Simulation summary

Q: What does LDA give for a sheet of WMoS2Te2 (P2/m) (3 layers) (remark: doubtful)?
A: The CBM depth below vacuum is 3.66 eV.

Q: What does HSE give for Rb4O8I3Cl (Imm2, no. 44)?
A: The average volume per atom is 22.1 Å3/atom.

Q: What does r²SCAN give for InGaAl2N3P (Cm)?
A: The average volume per atom is 13.9 Å3/atom.

Q: What does HSE give for the Si(Zn) defect in wurtzite zinc(II) selenide (P63mc, no. 186) (1 out of 18)?
A: The substitution energy is 3.20 eV.

Task: estimate the r²SCAN result for the Ti(Hf) defect (next to 10 Hf and 2 Si) in Hf8Si (I4/mmm, no. 139) (1 out of 24).
Answer: substitution energy 0.02 eV

Task: estimate the GGA-PBEsol result for the (101) surface plane of Sc5Cu4Al (P4/mmm, no. 123) (film thickness 12.6 Å).
Answer: specific surface energy 1.77 J m⁻²

Q: What does PET-OMAD-S (machine-learned potential) give for Sr4CdInSnSi (Cm)?
A: The vt (polycrystal) is 2.026 km s⁻¹ and the ΘD (elastic) is 210.1 K.

Q: What does GGA-PBEsol give for the (10-10) surface plane of Ca4RhAu3 (R-3m, no. 166) (film thickness 7.2 Å)?
A: The specific surface energy is 0.86 J m⁻².

Q: What does r²SCAN give for the (10-11) surface of Ba2Au3 (R-3m) (12.2 Å film)?
A: The DOS within ~0.2 eV of EF is 0.605 states/eV per atom.

Q: What does HSE give for the (110) surface plane of RhZn (Pm-3m, no. 221) (film thickness 14.7 Å) (remark: doubtful: the k-mesh, or the interpolation on it, may be too coarse)?
A: The DOS within ~0.2 eV of EF is 0.366 states/eV per atom.

Q: What does WC give for GeSe2 (P3121)?
A: The calculated energy band gap is 1.19 eV.
Experiment gives GeSe2 (amorphous) an optical gap of 2.25 eV.

Task: estimate the r²SCAN result for Cu substituting for Co in Fe7Co2PtNi4 (P2/m) (1 in 4).
Answer: a-axis lattice constant 5.789 angstrom, b lattice parameter 3.491 angstrom, length of lattice vector c 8.180 angstrom, average bond length at the dopant site (12 nearest neighbors) 2.564 angstrom and relative variation of the volume per atom -0.374 %

Q: What does BEEF-vdW give for the As(Si) defect in V5MnSi2 (P-4m2, no. 115) (1 out of 8) (remark: doubtful: the average over energy may be far from the value at the Fermi level itself, and can even change the other way)?
A: The DOS within ~0.4 eV of EF is 0.781 states/eV per atom.

Task: estimate the r²SCAN result for the (010) surface plane of Mn6Ga5Al (Cmmm, no. 65) (film thickness 11.4 Å).
Answer: E_vac − EF 4.41 eV

Task: estimate the HSE12 result for the (010) surface of In4AlAs3Sb2 (Cm) (8.7 Å film).
Answer: calculated minimum direct band gap 1.742 eV

Task: estimate the M05-2X result for rhombohedral antimony tritelluride (R-3m, no. 166).
Answer: calculated maximum bandgap in the neighbourhood of the Fermi energy 2.252 eV and calculated ε(lowest unoccupied) − ε(highest occupied) 2.252 eV
In the lab, Sb2Te3 (R-3m) shows a band gap of 0.28 eV.